[PBE] PbCdTe₂ [R3m, rhombohedral]: mean electron effective mass = 0.43 m_e
[r2SCAN+D4] Sb₂Se₂Te, two-dimensional crystal, uniaxial ΔL/L0 = +0.75% along the in-plane direction orthogonal to a shortest lattice vector: mean electron effective mass = 0.12 m_e
[LDA] Sn3ZnO4 [R3m], at 0.5 GPa: mean electron effective mass = 0.64 m_e
[PBE] Al₃InN₄ [Pm, monoclinic]: mean electron effective mass = 0.24 m_e
[LDA] Al₃Ga₂P₃As₂ [Cm, monoclinic], (100) plane strained biaxially by -4.5%: mean electron effective mass = 0.33 m_e
[PBEsol] Ti₂CaGeO₆ [Fm3̄m, cubic], external pressure of 9 GPa: mean electron effective mass = 0.54 m_e
[PBE] LuCs₃Cl₃Br₃ [R3m, rhombohedral]: mean electron effective mass = 0.41 m_e
[r2SCAN] Mo₃WS₆Se₂ [Pm, monoclinic] (remark: doubtful): mean electron effective mass = 0.66 m_e
[RPBE] zinc-blende InP [F-43m], -1% uniaxial strain along [111]: mean electron effective mass = 0.04 m_e; vs expt.: unstrained InP (F-43m): electron mass 0.079 m_e (interband magnetooptic transitions)
[PBEsol] AlIn₄P₅ [Imm2, orthorhombic], external pressure of 8 GPa (remark: doubtful): mean electron effective mass = 0.36 m_e
[PBE] A-type lanthana (remark: doubtful): mean electron effective mass = 1.34 m_e
[vdW-DF-cx] K2NiF4-type Ca2SiO4 [I4/mmm]: mean electron effective mass = 0.62 m_e
[PBEsol] TiSiC₂ [P3m1, trigonal], P3m1 ordering, 38% unlike pairs: mean electron effective mass = 0.86 m_e
[PBEsol] wurtzite-derived magnesium germanium nitride: mean electron effective mass = 0.24 m_e
[LDA] GaIn₃Se₂S₂ [R3m, rhombohedral], (0001)-plane biaxial strain: -1.5%, cell clamped out of plane: mean electron effective mass = 0.10 m_e
[PBE] SnTiBa₂O₆ [P4/mmm, tetragonal], +4.5% [110] uniaxial strain, lateral dimensions fixed: mean electron effective mass = 0.28 m_e
[PBE+D3(BJ)] Mo4S3Se3Te2 [Pm] (remark: doubtful): mean electron effective mass = 0.54 m_e
[r2SCAN] calcium zirconate [Pnma, orthorhombic], lattice fixed to that of CrZrO₃: mean electron effective mass = 1.68 m_e
[PBE] GeSnO₄ [P3̄m1, trigonal], external pressure of 2 GPa: mean electron effective mass = 0.28 m_e
[PBE+D3] CuAu-ordered GaInP₂, lattice fixed to that of InAlP₂: mean electron effective mass = 0.07 m_e; vs expt.: GaInP2 (alloy, F-43m): electron mass 0.092 m_e (film, optically detected cyclotron resonance)
[LDA] PZT 50/50 [Pmm2, orthorhombic] (remark: doubtful): mean electron effective mass = 0.95 m_e
[PBEsol] Ba3HfZr2O9 [P4/mmm]: mean electron effective mass = 0.46 m_e
[PW91] Mg₃Hg₂S₄Se [R3m, rhombohedral], (0001) plane strained biaxially by -1%: mean electron effective mass = 0.11 m_e
[LDA] Ga₃PAs₂ [Pmm2, orthorhombic]: mean electron effective mass = 0.05 m_e
[PBEsol] ZnCdMg₂Te₄ [P3m1, trigonal]: mean electron effective mass = 0.12 m_e
[r2SCAN] tungsten(VI) oxide [P4/nmm, tetragonal], (001) plane strained biaxially by -3% (remark: doubtful): mean electron effective mass = 0.28 m_e; vs expt.: unstrained WO3 (P21/c): electron mass 0.9 m_e (298 K, approximate value)
[PBEsol] GaInO₃ [R3̄, rhombohedral], (0001) plane strained biaxially by -2.4%: mean electron effective mass = 0.20 m_e
[RPBE] monoclinic AlNbO4 [C2/m], +1% uniaxial strain along [100], other dimensions held (remark: doubtful): mean electron effective mass = 1.46 m_e
[PBE] HfMgK₂O₄ [C2/m, monoclinic], [001] axis strained uniaxially by +2%: mean electron effective mass = 0.83 m_e
[GLLB-SC] zinc-blende germanium carbide, (001) plane strained biaxially by +1%: mean electron effective mass = 0.33 m_e
[PBE] SnGeSi4N8 [Pm]: mean electron effective mass = 0.43 m_e
[PBE] Ba2CaMoO6 [Fm-3m]: mean electron effective mass = 0.88 m_e